First-principles data

Mn3Al8O18 [R-3]; r2SCAN+U; shear modulus 162 GPa; Young's modulus 399 GPa
KAs2 [C2/m]; r2SCAN+rVV10; net moment 0.00 μB/atom
MnTiI4 [P2/m], double counting: following, kelvin: 600; PBEsol+DMFT at 600 K, paramagnetic; gap of the paramagnet by DMFT 1.0 eV; paramagnet's largest lasting local moment along one axis by DMFT 4.9 μB; largest instantaneous local moment along one axis by DMFT 4.88 μB
Lu2Ni3B6 [Cmmm]; DFT (PBE); computed band gap 0.00 eV
MgZnGeSe4 [I-4]; r2SCAN with spin-orbit coupling; split-off energy of the valence edge in r2SCAN 0.378 eV; spin splitting at the valence edge in r2SCAN 23 meV; Rashba coefficient of the valence edge in r2SCAN 0.28 eV Å; share of the valence edge's spins on one axis in r2SCAN 50 %; overall share of the valence edge's spins on one axis in r2SCAN 50 %
Rb2UCl4F2 [C2/m]; r2SCAN+U (remark: the magnetic order is undecided); net moment 0.22 μB/atom
Mg2VO4 [P4_122]; r2SCAN+U; volume 10.5 Å³/atom
BaC2 [Pa-3]; DFT (PBE); volume 23.4 Å³/atom
SrBeSi [P6_3/mmc]; DFT (PBE); net moment 0.00 μB/atom
TiCrBeB2 [P42/mnm], no spin; r2SCAN meta-GGA; volume 9.1 Å³/atom
K2WF7 [P1]; r2SCAN+U; density 3.72 g/cm³; energy above competing phases 20 meV/atom
CuAuIn2Se4 [P-42m]; HSE06 hybrid DFT; computed band gap 1.38 eV
CuTaS2 [P6_3mc]; r2SCAN meta-GGA; bulk modulus 135 GPa
Cs2NaLuF6 [Fm-3m]; PBEsol ΔSCF, scaled to measurement; estimated energy of Ce³⁺'s lowest 4f-5d absorption 4.06 eV
Ca(OH)Cl·H2O [Cm]; r2SCAN+D3; net moment 0.00 μB/atom
Rb2SrMgP2 [Ibam]; HSE06 hybrid DFT; computed band gap 1.90 eV